Calculated properties

DFT-LDA run on tin silicide (SnSi5) (space group P3m1, no. 156) finished: atomic volume = 21.5 Å³/atom
DFT (PBEsol) run on KSnO3 (space group P4mm) finished: atomic volume = 16.6 Å³/atom
DFT (PBE) run on InGaAsSb (space group R3m, no. 160), +1.2% biaxial strain in the (0001) plane finished: atomic volume = 30.6 Å³/atom
PET-OMat-S (machine-learned potential) run on intermetallic ZrHfPb2 (space group Pmma, no. 51) finished: atomic volume = 24.1 Å³/atom
DFT (PBE) run on TiVO4 (space group I-4m2), +2.4% biaxial strain in the (001) plane finished: atomic volume = 11.5 Å³/atom
DFT-LDA run on MgPb2S2Se (space group P3m1) finished: atomic volume = 29.2 Å³/atom
PET-MAD-S 1.6 (machine-learned potential) run on CdSn4S2Te3 (space group I4mm) finished: atomic volume = 29.1 Å³/atom
PBE+U run on manganese tantalum oxide (Mn3Ta2O8) (space group C2/c, no. 15) finished: atomic volume = 13.6 Å³/atom; vs lab value: Mn3Ta2O8 (I41/a): volume 11.81 Å³/atom (100 K, diffraction)